Calculated properties

BEEF-vdW run on Ta-Al compound Ta8Al (I4/mmm), +1% equibiaxial strain in (001) finished: theoretical E_gap = 0.0 eV
WC run on indium aluminum antimonide (InAl3Sb4) (P-43m), at 3 GPa finished: theoretical E_gap = 0.9 eV
HISS+SOC run on SrAg (R-3m) finished: theoretical E_gap = 0.0 eV
HSE12s run on Rb2GeF4Br2 (I4/mmm) finished: theoretical E_gap = 5.7 eV
PBE0 run on beryllium mercury selenide (BeHg4Se5) (I-4), +2% equibiaxial strain in (001), other strain components zero finished: theoretical E_gap = 1.1 eV
hybrid DFT (HSE06) run on Ge2Si (P3m1), -2.25% equibiaxial strain in (0001) finished: theoretical E_gap = 0.9 eV
HSE06+D3 run on 3R-zinc thioindate finished: theoretical E_gap = 1.2 eV; vs measured: band gap = 2.99 eV (single crystal, 91 K, optical absorption)
vdW-DF-cx run on Pd2Ag2Al (Fmmm) finished: theoretical E_gap = 0.0 eV
r2SCAN+SOC run on HfZrNbTe6 (P3m1), -0.8% biaxial strain in the (0001) plane finished: theoretical E_gap = 0.0 eV
r2SCAN+D3(BJ)-ATM run on copper cyanide (R3m) (remark: doubtful: it relaxed to a cell whose proportions differ from the given one's by over 8%) finished: theoretical E_gap = 2.4 eV
DFT (PBEsol) run on cesium potassium palladium bromide (CsKPdBr4) (I-4m2) finished: theoretical E_gap = 1.4 eV
DD-r2SCANH run on yttrium bismuth oxide (YBiO4) (C2/c), with the lattice vectors of LaBiO4 finished: theoretical E_gap = 2.4 eV
revM06 run on GaAl3AsSb3 (P3m1), -1.2% uniaxial strain along [0001] finished: theoretical E_gap = 1.6 eV
DFT (PBEsol) run on Mg3Hg2Se5 (R3m), on the lattice of Cd3Hg2Se5 finished: theoretical E_gap = 0.3 eV
BLYP run on Ru-Rh-Al compound Ru2RhAl3 (Cmmm) finished: theoretical E_gap = 0.0 eV
DFT (r2SCAN) run on Mg2BN2Cl (C2/c), with the lattice vectors of Mg2BN2Br finished: theoretical E_gap = 3.8 eV